[rev-vdW-DF2] Sr3SnI8 (space group P3m1): electron band mass = 0.43 m_e
[Buckingham (force field)] brookite titania, -3% strain applied along the [001] axis: volume per atom = 10.5 Å^3/atom; vs measured: unstrained TiO2 (Pbca): volume = 10.72 Å³/atom (diffraction)